When HgNbS2 (P-6m2) (wavelength: 633, thickness: 10) is calculated with r²SCAN, the contrast of the reflectance between polarisations at 633 nm is 12 points.
We ran r²SCAN, from the Fermi surface on Pd3TlPbS2 (R-3m) and found that its mean plasma frequency is 3.14 eV.
We ran GGA-PBEsol on tetragonal Pt2Si and found that its phonon-limited resistivity at 300 K along the best direction is 3.47 μΩ cm, its ratio of the highest to the lowest resistivity by direction is 1.35, its phonon-limited resistivity at 77 K by Ziman's formula is 0.79 μΩ cm, its rise of the phonon-limited resistivity with temperature at 300 K is 0.361 % per K, its Drude lifetime of the electrons at 300 K is 22.1 fs and its plasma energy in PBEsol is 7.26 eV.
When InSnCl3 (R3c) is calculated with r²SCAN+rVV10, the net moment is 0.00 μB/atom.
When BiSI (P3m1) is calculated with r²SCAN+rVV10, the mean electron mass is 1.40 m_e.
We ran r²SCAN+rVV10 on SrAuZn (Pnma) and found that its volume is 23.1 Å³/atom.
When Mg5ScAl7Si5N18 (P1) is calculated with r²SCAN, the volume is 10.7 Å³/atom.
We ran GW (G0W0@r²SCAN) on LiZrPdTl (F-43m) (start: r²SCAN) and found that its calculated band gap is 0.78 eV.
We ran r²SCAN with the coupling to phonons on Y4GaAlSi6 (P-6m2) and found that its Sommerfeld coefficient γ in r2SCAN is 27.25 mJ/(mol K²).
We ran GGA-PBEsol on Pb2CdAuO6 (Cmmm) and found that its volume is 14.5 Å³/atom.
We ran r²SCAN+rVV10 on H3PO2 (Cmc21) and found that its volume is 11.5 Å³/atom.
When SrIn2 (P63/mmc) is calculated with r²SCAN, for the best-conducting or the mean polarisation (remark: above a zero of ε1 at 0.31 eV that is too damped to count), the energy of the lowest plasmon for the best-conducting or the mean polarisation is 10.92 eV.
We ran r²SCAN+rVV10 on YAlSi (P-6m2) and found that its net moment is 0.00 μB/atom.
When Th3P4-type Th3As4 is calculated with HSE, the calculated band gap is 0.59 eV. Measurements on Th3As4 (I-43d) find a band gap of 0.43 eV (experimental value quoted from the Gmelin handbook).
When KSbTe2 (Fd-3m) is calculated with r²SCAN+rVV10, the density is 4.96 g/cm³, the energy above competing phases is 28 meV/atom and the cohesive energy is 2.76 eV/atom.
When PbBi2MgTe5 (P3m1) is calculated with HSE, the calculated least direct gap is 1.33 eV.
When Li8OF3 (R-3m) is calculated with r²SCAN+rVV10, the spin polarisation of the current, negative for the minority spin is 0.0 %.
We ran r²SCAN+D4 on Zn2P2S6 (C2/m) and found that its distance from the holes' edge to the other spin's is 0.00 eV.
We ran r²SCAN on Mo3Si4 (I4/mmm) and found that its calculated band gap is 0.00 eV.
We ran r²SCAN on iodide sodalite (Na4Al3Si3O12I) and found that its static permittivity is 5.2.
When YAgTe2 (P-3m1) (temperature: 300, carriers: holes, doping: 19) is calculated with strained cells' stresses (r²SCAN+rVV10), the longitudinal modulus, as AMSET was given it is 82 GPa.
We ran r²SCAN on NbC (P63/mmc) and found that its volume is 11.4 Å³/atom. When NbC (Fm-3m) is measured, the volume is 11.16 Å³/atom (diffraction).
We ran HSE on LiPSe2 (Cc) and found that its energy of formation is -0.57 eV/atom.
We ran r²SCAN+rVV10 on La3S4 (I-43d) and found that its density is 5.46 g/cm³, its energy above competing phases is 13 meV/atom, its cohesive energy is 6.08 eV/atom and its states at Fermi level is 0.91 per eV per atom. Experimentally, it has a density of 5.34 g/cm³ (pycnometry) and a cohesive energy of 971.2 kcal/mol, or 6.016 eV per atom.
When LiGaS2 (P-4m2) is calculated with r²SCAN, the density is 2.96 g/cm³. Experiment gives LiGaS2 (Pna21) a density of 2.94 g/cm³ (calculated X-ray density).
When NbMoC2 (P63/mmc) is calculated with r²SCAN, the energy of formation is -0.29 eV/atom.
We ran r²SCAN on CdBO2F (Cmc21) and found that its energy of formation is -2.25 eV/atom.
We ran r²SCAN on MgRhSn (F-43m) and found that its volume is 20.0 Å³/atom.
We ran r²SCAN on SrN2 (I4/mmm) and found that its volume is 15.4 Å³/atom.
When LaPd2SiP (I4mm) is calculated with linear response in PBEsol, the electron-phonon coupling λ is 0.36.
We ran at 0 K, r²SCAN+rVV10 on Sr2SnSe3 (Imm2) and found that its largest clamped Pockels coefficient r is 97.90 pm/V, its clamped n³r in the best direction is 2929.3 pm/V and its largest clamped n³r over the permittivity along the field is 69.18 pm/V.
When CsTiI3 (I4/mcm) is calculated with r²SCAN+rVV10, the density is 4.80 g/cm³ and the cohesive energy is 3.24 eV/atom.